| compound | space group | system | theory | remark | result | experiment |
|---|---|---|---|---|---|---|
| Pd2Nb | I4/mmm | (110) facet, 11.8 Å film | r²SCAN | - | surface energy 1.84 J/m² | - |
| RhCr | Cmmm | (100) facet, 11.4 Å film | r²SCAN | - | computed band gap 0.00 eV | - |
| hexagonal GeSb4Te7 | P-3m1 | Si at the Sb position (site 1 of 2), 1 in 16 | r²SCAN+rVV10 | - | computed widest gap near the Fermi level 0.234 eV; computed gap between filled and empty levels 0.000 eV | GeSb4Te7 (amorphous): optical gap = 0.5 eV (film, optical transmission) |
| PdBaO3 | P6_3mc | - | SevenNet-0 (machine-learned potential) | - | elastic constant C44 13.64 GPa; Poisson's ratio (Hill average) 0.305; longitudinal speed of sound in a polycrystal 3.646 km/s; transverse speed of sound in a polycrystal 1.931 km/s; elastic Debye temperature 255.7 K | - |
| Pt3NiO8 | - | neutral Pt vacancy in a sheet, 36-atom cell | BEEF-vdW | doubtful | net spin moment of the cell 2 μB | - |
| MoP | P-6m2 | - | MS0 | - | volume 14.3 Å³ per atom | volume = 14.35 Å³/atom (diffraction) |
| Heusler NbCo2Al | Fm-3m | - | GGA-PBEsol | - | lattice constant a 5.895 Å; density 7.708 g/cm³; mean distance to the nearest neighbour 2.553 Å; shortest distance between two atoms 2.553 Å | a = 5.946 Å (L2_1 (Heusler)) |
| LaIrO4 | P21/c | - | N12 | - | density of states within about 0.4 eV of the Fermi level 0.684 states/eV per atom | - |
| Cs3SO4F | P-43m | - | GGA-PBEsol | - | volume 22.6 Å³ per atom | - |
| In2AgNb | P4/mmm | neutral In monovacancy, 32-atom cell | optB88-vdW | - | density of states within about 0.4 eV of the Fermi level 0.413 states/eV per atom | - |
| AuKCl2 | P6_3/mmc | (11-20) facet, 12.4 Å film | HSE | - | ionization potential 6.71 eV | - |
| WAs2 | C2/m | Ta substituting for W, 8.33% Ta | GGA-PBEsol | - | density of states within about 0.4 eV of the Fermi level 0.408 states/eV per atom | - |